DFT results

* gamma titanium aluminide, Cr substitutional on Ti, site fraction 1/16: DFT (r2SCAN) lattice parameter a 2.796 angstrom, lattice parameter c 4.054 angstrom, mean distance between the dopant and its 12 nearest neighbours 2.773 angstrom, relative variation of the volume per atom -1.324 %
* MgZrSi2O7 (C2), neutral Si vacancy, 33-atom cell: PBE0 calculated electronic gap between occupied and empty levels 3.270 eV, total magnetic moment per cell 4 μ_B, largest atomic spin magnetic moment 0.749 μ_B
* C3HfNbV (P3m1, #156), neutral Hf monovacancy, relative to the pure elements, supercell of 24 atoms: DFT (r2SCAN) E_f 6.70 eV
* Ca6SSeTe4 (C2/m, #12): DFT (r2SCAN) (remark: doubtful) m_e* 0.39 m_e
* Ag2GeMgSe4 (I-4, #82), (1 0 0) surface, 11.9 Å thick layer: HISS calculated direct gap E_g,dir 2.148 eV
* palladium silicide (P31m, #157): vdW-DF electronic density of states near the Fermi level (within about 0.4 eV) 0.209 states/eV per atom
* M-type gadolinium tantalate: TASK largest atomic spin magnetic moment 6.750 μ_B
* Al2Sc (Cmmm, #65), neutral interstitial Al, in the aluminum-rich limit, using a cell of 72 atoms: DFT (r2SCAN) E_f 2.68 eV
* Br3Ca4ClF2H2 (Fmm2, #42): rVV10 enthalpy of formation -2.43 eV atom⁻¹
* GaAlAs2 (P-3m1), (11-20) surface, 5.6 Å film: hybrid DFT (HSE06) calculated band gap 0.00 eV
* TlSbSe2 (P1), neutral Sb-on-Tl antisite (site 1 of 2), 32-atom cell: DFT (LDA) calculated electronic gap between occupied and empty levels 0.000 eV
* AlGaMg6Pd2 (Pmm2, #25): DFT (r2SCAN) enthalpy of formation -0.36 eV atom⁻¹
* SnTi2 (P63/mmc, #194), (10-10) surface, 8.1 Å thick layer: PET-OMAD-S (machine-learned potential) surface energy σ 1.77 J/m^2
* Ga2MoNb2 (P4/mbm, #127): BEEF-vdW electronic density of states near the Fermi level (within about 0.2 eV) 0.376 states/eV per atom
* N2SSnY4 (P-6m2, #187): DFT (r2SCAN) lattice parameter a 3.582 angstrom, lattice parameter c 13.93 angstrom
* Al9Cu4Pt2 (R3, #146), Pb substitutional on Pt (site 2 of 2), site fraction 1/4: DFT-PBEsol electronic density of states near the Fermi level (within about 0.4 eV) 0.287 states/eV per atom
* LiScPdSn (F-43m), (110) surface, 11.4 Å film: DFT-PBEsol electron work function 3.04 eV
* Al3La3RhSn2 (P-62m, #189): DFT-PBEsol enthalpy of formation -0.73 eV atom⁻¹
* BaPdZn2 (R3m, #160): MACE-MPA-0 (machine-learned potential) volume 25.2 Å³/atom
* CdSb2Sn (I-42d, #122), (1 1 0) surface, 13.8 Å thick layer: PET-MAD-S 1.6 (machine-learned potential) surface energy σ 0.48 J/m^2
* Al8P3As4Sb (Pm), neutral Sb vacancy, 64-atom cell: SCAN total magnetic moment per cell 1 μ_B, largest atomic spin magnetic moment 0.062 μ_B
* FeMn3Sc2 (P63/mmc, #194): DFT-PBEsol electronic density of states near the Fermi level (within about 0.4 eV) 1.120 states/eV per atom, spin polarisation of the electronic states near the Fermi level 3.55 %, largest atomic spin magnetic moment 0.973 μ_B
* YAlCO (P63mc), Si substituting for C, 1 in 8: DFT (r2SCAN) substitutional energy 1.67 eV
* Bi3CuHf2 (P-4m2, #115): hybrid DFT (HSE06) electronic density of states near the Fermi level (within about 0.4 eV) 0.415 states/eV per atom
* YRhPtSi2 (Cmme): PBEsol+DMFT long-time d-shell moment in the paramagnet (maximum over sites) 0.000 μ_B, highest instantaneous on-site magnetic moment of the d electrons 1.181 μ_B
* GaIn2PSb2 (P3m1, #156), (11-20) surface, 4.4 Å thick layer: DFT (r2SCAN) VBM depth below vacuum 5.20 eV
* AgSnY2 (P4/mmm, #123), neutral Sn monovacancy, relative to the pure elements, supercell of 32 atoms: MACE-MPA-0 (machine-learned potential) E_f 2.09 eV
* AsPtSr (P-6m2, #187), (11-20) surface, 4.3 Å thick layer: HSEsol calculated band gap 0.00 eV; vs observed: bulk AsPtSr (P63/mmc): band gap 0 eV (a metal, no gap)
* AsGeRu2Sr (I4mm, #107), Au substitutional on Ru, site fraction 1/10: DFT-PBEsol substitutional energy 0.35 eV
* Cr8TaZr3 (Cm, #8), Y substitutional on Zr (next to 12 Cr, 3 Ta and 1 Zr), site fraction 1/9: DFT-PBEsol substitutional energy 1.61 eV
* CdCl6InRb (P312, #149): DFT (r2SCAN) lattice parameter a 6.712 angstrom, lattice parameter c 7.309 angstrom, D_calc 3.060 g cm⁻³, avg. NN distance r_NN 2.633 angstrom, minimum nearest-neighbour distance 2.537 angstrom
* CoCuNiO4 (Imma, #74), neutral Co monovacancy, supercell size: 28 atoms: r²SCAN+rVV10 largest atomic spin magnetic moment 0.501 μ_B